First-principles data

compound & symmetry & system & theory & remark & result & experiment \\
\hline
Ba₂SrLaRu₂Ta₂O₁₂ & P4₂/nnm & - & r2SCAN & - & calculated bandgap 0.00 eV & - \\
Pr₃Nd₂Ge₃ & P6₃/mcm & - & r2SCAN & - & ΔHf -0.81 eV per atom & - \\
Ag₇V₈O₂₄ & P1 & - & r2SCAN & the magnetic order is undecided & largest atom-resolved magnetic moment 0.31 Bohr magnetons; spontaneous magnetization 0.02 T; magnitude of the spin polarisation of the Fermi-level density of states 65 %; energy of the lowest non-ferromagnetic order relative to the ferromagnetic state 0.3 meV per magnetic atom & - \\
ZnIn2Se4 & I-4 & - & HSE06 & - & calculated smallest direct gap 1.95 eV; calculated SOC-corrected band gap 1.80 eV & smallest direct gap = 1.82 eV (thiogallate, 300 K, optical), band gap = 1.82 eV \\
GdBi₁₁O₁₂(SO₃)₆ & P1 & (100) facet & r2SCAN & - & surface formation energy 0.44 J/m² & - \\
CaNiP₂O₇ & P-1 & - & r2SCAN+U & - & calculated bandgap 4.37 eV & - \\
Ir₃Si₇ & Im-3m & - & r2SCAN & - & ΔHf -0.47 eV per atom & - \\
ZrTiN₂ & R-3m & - & PBEsol & - & ΔHf -1.88 eV per atom & - \\